Computed values

brannerite-type V2ZnO6 by DFT (r2SCAN) => computed minimum vertical gap between the valence and conduction bands 2.65 eV [experiment: smallest direct gap 2.6 eV (powder, diffuse reflectance)]
BeCN2 (space group Pc) by hybrid DFT (HSE06) => computed minimum vertical gap between the valence and conduction bands 3.08 eV
ordered Cs0.5Rb0.5C (space group Pnma) by hybrid DFT (HSE06) => computed minimum vertical gap between the valence and conduction bands 4.50 eV, computed energy gap including spin-orbit interaction 4.50 eV
PbBi2Po2Te2 (space group R-3m) by hybrid DFT (HSE06) => computed minimum vertical gap between the valence and conduction bands 0.44 eV
BaK3SbTe (space group P-6m2) by hybrid DFT (HSE06) => computed minimum vertical gap between the valence and conduction bands 1.54 eV
Pb2SnClF5 (space group Cm) by hybrid DFT (HSE06) => computed minimum vertical gap between the valence and conduction bands 4.28 eV
K2B6H6 (space group Fm-3m) by hybrid DFT (HSE06) => computed minimum vertical gap between the valence and conduction bands 6.02 eV
NbLi2NaSe4 (space group I-42m) by r²SCAN+rVV10 => computed minimum vertical gap between the valence and conduction bands 1.38 eV
Ba2NF (space group I41/amd) by hybrid DFT (HSE06) => computed minimum vertical gap between the valence and conduction bands 1.21 eV
NbAgO3 (space group R-3) by PBE0 => computed minimum vertical gap between the valence and conduction bands 4.68 eV, crystal density 6.04 g/cm3 [experiment: NbAgO3 (Pbcm): band gap 2.8 eV (polycrystal, UV-vis absorption); NbAgO3 (perovskite type): density 6.782 g/cm³ (X-ray cell volume)]
hexagonal Rb3Sb by hybrid DFT (HSE06) => computed minimum vertical gap between the valence and conduction bands 0.77 eV [experiment: Rb3Sb (cubic, Li3Bi type, Fm-3m): band gap 1.0 eV (p-type)]
ZnIr3Ta3Sb2 (space group Imm2) by hybrid DFT (HSE06) => computed minimum vertical gap between the valence and conduction bands 1.42 eV, crystal density 13.84 g/cm3, decomposition energy ΔE_d (compound minus competing phases) -37 meV/atom